RPBE+D3 gives BGaNP (P-6m2) (+2.4% biaxial strain in the (0001) plane) an average volume per atom of 16.3 A^3/atom.

DFT (PBEsol) predicts that MgSe2Zn (R3m) (at 1.5 GPa) has a theoretical lowest direct bandgap of 1.655 eV.

HSE06 hybrid DFT gives NbO8TiV2 (Cmmm) (-1.2% biaxial strain in the (100) plane) a largest single-site spin moment (m_max) of 1.151 μ_B.

PBE+U predicts that F6GaLiNi (P-31c) has a lattice parameter along the a axis of 5.009 Å and a c-axis lattice parameter of 8.938 Å.

DFT (PBEsol) predicts that CdCu2O4Sn (P312) has a ΔEf of -1.01 eV/atom.

DFT (PBE) predicts that NbSn2 (Fddd) (on the lattice of VSn2) has a density of states within about 0.4 eV of the Fermi energy of 0.508 states/eV per atom.

r2SCAN meta-GGA gives In3Ga2AlP6 (Cm) (-1% uniaxial strain along [100]) a directionally averaged hole effective mass (harmonic mean) of 0.237 m_0, an E_strain of 1.027 meV atom⁻¹ and a uniaxial stress σ (positive in tension) of -1.366 GPa.

GFN1-xTB (tight binding) gives willemite-II silicon nitride (-2% biaxial strain in the (001) plane) an average volume per atom of 10.2 A^3/atom. In experiments on unstrained Si3N4 (P63/m), the volume is 10.39 Å³/atom (150 K, diffraction).

DFT (PBE) predicts that PbCdTe2 (R-3m) (remark: doubtful) has a density of states within about 0.2 eV of the Fermi energy of 0.110 states/eV per atom.

PET-OMAD-S (machine-learned potential) gives B82 InNi2 (at 8 GPa) an average volume per atom of 12.8 A^3/atom. Experiment gives InNi2 (P63/mmc) at ambient pressure a volume of 12.97 Å³/atom (diffraction).

DFT (PBEsol) predicts that HZO (HfZrO4) (P21/m) (-1% biaxial strain in the (001) plane) has a first-shell Hf bond distance (max.) of 2.073 Å and a strain component in the direction normal to (001) of 0.800 %.

DFT-LDA gives GeNi4Si3 (R3) (-1.2% biaxial strain in the (0001) plane) a density of states within about 0.2 eV of the Fermi energy of 0.365 states/eV per atom.

DFT (PBEsol) gives rutile titania (P42/mnm) (-2.4% biaxial strain in the (100) plane) (remark: without LO-TO splitting) a highest-frequency Γ mode without LO–TO splitting of 806 cm^-1. In the lab, unstrained TiO2 (rutile, P42/mnm) shows a highest zone-centre phonon of 24.78 THz (B2g mode, Raman scattering).

PBE+rVV10L gives 1H-AlCaSi (+1.5% biaxial strain in the (0001) plane) (remark: without LO-TO splitting) a highest-frequency Γ mode without LO–TO splitting of 418 cm^-1.

r2SCAN meta-GGA predicts that Al2MgO6Zr (R32) has an average volume per atom of 9.4 A^3/atom.

CHGNet 0.3.0 (machine-learned potential) gives AlCu3In2O6 (C2/m) (+1% uniaxial strain along [100]) an average volume per atom of 12.8 A^3/atom.

r2SCAN meta-GGA gives Cd5ZnS5Se (P31m) an electron effective mass m* of 0.15 m_0.

Stillinger-Weber (force field) gives CdHgTe2 (P-4m2) (remark: without LO-TO splitting) a highest-frequency Γ mode without LO–TO splitting of 194 cm^-1.

SevenNet-0 (machine-learned potential) predicts that HfGe (Fm-3m) has an average volume per atom of 20.0 A^3/atom.

DFT-LDA predicts that CoNiSi4 (R-3m) has a density of states within about 0.4 eV of the Fermi energy of 0.205 states/eV per atom.

DFT (PBEsol) predicts that InGa2PBi2 (I-4m2) has an average volume per atom of 29.2 A^3/atom.

SCAN gives TaMo (R-3m) (remark: doubtful: it includes the strain energy of another functional's geometry) a ΔEf of 0.23 eV/atom.

DFT (PBE) gives Si4TaTi (F222) (-1.5% biaxial strain in the (001) plane) an average volume per atom of 14.1 A^3/atom.

HSE06 hybrid DFT gives an ultrathin sheet of MoSTe3W (remark: doubtful) an ionization potential (IP) of 4.99 eV.

vdW-DF gives rhombohedral bismuth (-1.5% biaxial strain in the (0001) plane) a density of states within about 0.2 eV of the Fermi energy of 0.117 states/eV per atom, an E_strain of 2.813 meV atom⁻¹ and an average in-plane normal stress (+ tensile, − compressive) of -0.715 GPa.

DFT (PBE) predicts that As4B2Ga3Sb (R3m) (+2% biaxial strain in the (0001) plane) has a strain component in the direction normal to (0001) of -0.716 %.

optB86b-vdW gives Hf3ZrS6Se2 (Pm) (+1.5% biaxial strain in the (001) plane) an electron effective mass m* of 0.54 m_0.

r2SCAN meta-GGA predicts that rock-salt TiC (Fm-3m) has a density of states within about 0.2 eV of the Fermi energy of 0.130 states/eV per atom.

SCAN predicts that Al2CaO6Zr (P4/mmm) (remark: without LO-TO splitting) has a highest-frequency Γ mode without LO–TO splitting of 845 cm^-1.

DFT (PBE) predicts that ZrWO4 (Pc) has an average distance from the W site to its 7 nearest neighbors of 2.092 Å.

PBE+D3(BJ) predicts that Hf4S7Se (P3m1) (-0.75% biaxial strain in the (0001) plane) has a directionally averaged hole effective mass (harmonic mean) of 0.627 m_0, an E_strain of 1.277 meV atom⁻¹ and an average in-plane normal stress (+ tensile, − compressive) of -1.254 GPa.

GFN1-xTB (tight binding) predicts that Ga6AlP7 (R3m) (+2% uniaxial strain along [11-20]) has an E_strain of 2.728 meV atom⁻¹ and a uniaxial stress σ (positive in tension) of 1.943 GPa.